1. B32 LiAl: r2SCAN+D4 formation energy -0.18 eV per atom; vs experiment: formation enthalpy -48.6 kJ/mol (experimental value quoted from Barin's thermochemical tables)
2. rock-salt AgCl in Fm-3m: r2SCAN meta-GGA formation energy -0.64 eV per atom; vs experiment: formation enthalpy -127.1 kJ/mol (chlorargyrite, 298.15 K)
3. cubic CdF₂: r2SCAN meta-GGA formation energy -2.50 eV per atom; vs experiment: formation enthalpy -690 kJ/mol (298 K)
4. Ni2TiSn in Fm-3m: rev-vdW-DF2 formation energy -0.46 eV per atom; vs experiment: formation enthalpy -0.485 eV/atom (298 K, direct reaction calorimetry)
5. cerussite (PbCO₃): BEEF-vdW formation energy -1.42 eV per atom; vs experiment: formation enthalpy -699.2 kJ/mol (cerussite, 298.15 K)
6. hexagonal IrSi₃ in P6₃mc: B3LYP formation energy 0.24 eV per atom
7. δ-NaAsSe₂: DFT (PBE) formation energy -0.55 eV per atom
8. tetragonal ZrGeO₄ in I4₁/a: optB86b-vdW formation energy -2.74 eV per atom
9. NiTa2O6 in P42/mnm: DFT (PBE) formation energy -2.36 eV per atom
10. Mn2Mo3O8 in P63mc: rev-vdW-DF2 formation energy -1.94 eV per atom
11. EuGa2Se4 in Fddd: r2SCAN0 formation energy -1.32 eV per atom
12. orthorhombic Cs₂Hg₃S₄ in Ibam: SCAN formation energy -0.72 eV per atom
13. cubic double perovskite Sr₂AlNbO₆: r2SCAN+D4 formation energy -3.34 eV per atom
14. A15 V₃Ir in Pm3̄n: rVV10 formation energy -0.47 eV per atom
15. monoclinic KEuSiS₄ in P2₁: r2SCANh formation energy -1.49 eV per atom
16. cubic BaIrO₃ in Pm3̄m: r2SCAN, corrected for spin-orbit coupling formation energy -1.75 eV per atom